Computed values

| crystal | space group | method | remark | result | measured |
|---|---|---|---|---|---|
| K2PdSe10 | Pbam | HSE06 | - | E_form -0.46 eV atom⁻¹ | - |
| pyrophanite (manganese titanate) | R-3 | B3LYP | - | computed band gap 3.85 eV | - |
| Bi2MoO6 | P21/c | r2SCANh | - | unit-cell parameter a 17.274 angstrom; cell length b 22.524 angstrom; c-axis lattice parameter 5.606 angstrom; β angle 90.60 deg | - |
| Sr3Cu2Sc2O5S2 | I4/mmm | r2SCAN | - | V/N 15.3 A^3/atom | volume = 15.42 Å³/atom (diffraction) |
| beta-iron disilicide | - | MS2 | - | magnetic moment per atom 0.00 μ_B/atom | - |
| layered perovskite lanthanum dititanate | P21 | revPBE+D3 | of the electrons alone, at long wavelengths | refractive index n 2.37; double refraction 0.129 | - |
| Heusler Co2MnSi | Fm-3m | revPBE | - | spin moment per Co atom 1.06 μB; spin moment per Mn atom 2.94 μB | ordered moment = 0.75 μB (Heusler, for Co), ordered moment = 3.6 μB (L21, for Mn) |
| ThCr2Si2-type BaPd2As2 | I4/mmm | PBE0 | - | E_form -0.87 eV atom⁻¹ | - |